{"compound": "zinc-blende boron monophosphide", "method": "DFT-PBEsol", "calculated Eg [eV]": 1.14, "expt.": "band gap 2.0 eV (adamantine, 300 K)"}
{"compound": "monoclinic Bi4I3Br", "space_group": "Cm, monoclinic", "method": "hybrid DFT (HSE06)", "calculated Eg [eV]": 1.16}
{"compound": "monoclinic ZrTa5C6", "space_group": "C2/m, monoclinic", "method": "DFT (r2SCAN)", "calculated Eg [eV]": 0.00}
{"compound": "InGaSe2", "space_group": "P63mc", "system": "sheet, 3 layers", "method": "r2SCAN+rVV10", "calculated Eg [eV]": 1.12}
{"compound": "Bi3SbTe6", "space_group": "Pm", "system": "sheet, 1 layer", "method": "PBE+D3(BJ)", "calculated Eg [eV]": 0.93}
{"compound": "monoclinic InGaAlN3", "space_group": "P21, monoclinic", "system": "(100)-oriented surface, 4.9 Å thick film", "method": "HSE06@PBE", "calculated Eg [eV]": 1.93}
{"compound": "trigonal SrAlSnH", "space_group": "P3m1, trigonal", "method": "hybrid DFT (HSE06)", "calculated Eg [eV]": 1.04}
{"compound": "zircon-type cerium(IV) orthosilicate", "method": "r2SCAN0", "calculated Eg [eV]": 4.15}
{"compound": "cubic BaSrSnTiO6", "space_group": "F-43m, cubic", "method": "HSEsol", "calculated Eg [eV]": 4.38}
{"compound": "rhombohedral Zr2CO", "space_group": "R-3m, rhombohedral", "system": "(10-10)-oriented surface, 5.7 Å thick film", "method": "DFT (LDA)", "calculated Eg [eV]": 0.00}
{"compound": "rhombohedral Mn2SbPSe6", "space_group": "R3, rhombohedral", "method": "r2SCAN+rVV10", "calculated Eg [eV]": 0.00}
{"compound": "monoclinic Bi4SeS3I4", "space_group": "Pm, monoclinic", "method": "HSE06+D3(BJ)", "calculated Eg [eV]": 2.41}
{"compound": "hexagonal BN (boron nitride)", "space_group": "P-6m2, hexagonal", "system": "sheet, 1-layer", "method": "hybrid DFT (HSE06)", "calculated Eg [eV]": 5.64, "expt.": "BN (P-6m2): optical gap 6.1 eV (film, 1 layer, 10 K, deep-UV reflectance and photoluminescence)"}
{"compound": "hexagonal In2SeS", "space_group": "P63mc, hexagonal", "method": "HSE06@PBE", "calculated Eg [eV]": 1.31}
{"compound": "rhombohedral Bi2Se3", "space_group": "R-3m", "system": "sheet, 1 layer", "method": "PBEsol+D3", "calculated Eg [eV]": 0.84, "expt.": "Bi2Se3 (tetradymite-type layered, R-3m): optical gap 0.63 eV (few layers, film, 3 layers, optical absorption)"}
{"compound": "monoclinic HfSnZr2S8", "space_group": "P2/m, monoclinic", "method": "hybrid DFT (HSE06)", "calculated Eg [eV]": 0.84}
{"compound": "α-copper indium selenide", "system": "(110)-oriented surface, 6.1 Å thick film", "method": "DFT-PBEsol", "calculated Eg [eV]": 0.60, "expt.": "bulk CuInSe2 (chalcopyrite, I-42d): band gap 1.02 eV (300 K)"}
{"compound": "CdO", "space_group": "Fm-3m", "system": "(110) surface, 8.5 Å film", "method": "DFT-PBEsol", "calculated Eg [eV]": 0.00, "expt.": "bulk CdO (rocksalt, Fm-3m): band gap 0.84 eV (300 K, indirect)"}
{"compound": "hexagonal CoCu", "space_group": "P63/mmc, hexagonal", "system": "(10-10)-oriented surface, 8.6 Å thick film", "method": "DFT-PBE", "calculated Eg [eV]": 0.00}
{"compound": "W4Mo", "system": "(100) film, ~13 Å thick ({211} of the parent cubic lattice)", "method": "DFT-PBEsol", "calculated Eg [eV]": 0.00}
{"compound": "B2 PtAl", "system": "(110)-oriented surface, 15.3 Å thick film", "method": "optB88-vdW", "calculated Eg [eV]": 0.00, "expt.": "bulk PtAl (P213): band gap 0 eV (a metal, no gap)"}
{"compound": "SnS2", "space_group": "I-42d", "method": "PBE0@PBE", "calculated Eg [eV]": 3.54, "expt.": "SnS2 (P-3m1): band gap 2.2 eV (298 K, direct)"}
{"compound": "chalcopyrite lithium selenoindate", "space_group": "I-42d, tetragonal", "method": "hybrid DFT (HSE06)", "calculated Eg [eV]": 2.63, "expt.": "LiInSe2 (Pna21): band gap 2.86 eV"}
{"compound": "hexagonal TiSiC2", "space_group": "P63mc, hexagonal", "system": "(10-10)-oriented surface, 8.4 Å thick film", "method": "DFT-PBE", "calculated Eg [eV]": 0.64}